[rev-vdW-DF2] AsFCl₂ (No. 8): theoretical minimum direct band gap = 3.600 eV
[WC] LaAu₂InO₄ (No. 12): theoretical minimum direct band gap = 1.304 eV
[rev-vdW-DF2] SiCl3 (R-3), -0.8% biaxial strain in the (0001) plane: theoretical minimum direct band gap = 5.043 eV
[HSE06 hybrid DFT] Mo4TeS7 (R3m): theoretical minimum direct band gap = 2.029 eV
[GW (G0W0@r2SCAN)] delafossite ScCuO₂ (No. 166), +3% (0001) biaxial strain: theoretical minimum direct band gap = 3.445 eV [observed: unstrained ScCuO2 (3-layer polytype, R-3m): optical gap 3.88 eV (powder, UV-vis absorption spectra)]
[HSE03] LiCu₃ZrTe₄ (No. 215), shear strain of +2.4% between the [001] and [110] directions: theoretical minimum direct band gap = 2.440 eV, median energy of optical transitions = 4.837 eV
[rVV10] C₁₄H₁₂O₈S₄ (No. 2), ε_[001] = +1%, uniaxial (remark: doubtful: the cell isn't fully relaxed): theoretical minimum direct band gap = 0.725 eV
[B1WC] BeHg₄Se₅ (No. 82): theoretical minimum direct band gap = 0.517 eV